Simulation summary

crystal, space group, case, theory, remark, result, lab value
hexagonal tungsten rhenium sulfide (WReS4), No. 187, under 3 GPa pressure, rev-vdW-DF2, -, calculated electronic band gap 0.0 eV, -
trigonal Al3Ga3As5Sb, No. 156, +3% isotropic strain within the (10-10) plane, SevenNet-l3i5 (machine-learned potential), -, ΔE vs. the undeformed cell 14.55 meV/atom; average in-plane stress (σxx + σyy)/2 (tensile > 0) 3.050 GPa, -
orthorhombic VCu3Se2S2, No. 35, -, DFT (PBE), doubtful, electron effective mass 1.64 m_0, -
AlBNAs, P-6m2, +0.5% biaxial strain in the (0001) plane, SCAN, -, electron effective mass 0.26 m_0, -
orthorhombic strontium calcium manganese oxide (SrCaMn2O5), No. 47, -, revPBE, -, magnetic moment 0.8 Bohr magnetons per atom, -
cubic iridium oxide, No. 205, -, DFT (LDA), -, average volume per atom 9 Å³ per atom, IrO2 (P42/mnm): volume 10.68 Å³/atom (diffraction)
orthorhombic ordered Mg0.5Zn0.5O, No. 26, +1.6% strain applied along the [100] axis, DFT (r2SCAN), -, average volume per atom 12 Å³ per atom, -
hexagonal SbBN2, No. 189, -, DFT (LDA), -, average volume per atom 12 Å³ per atom, -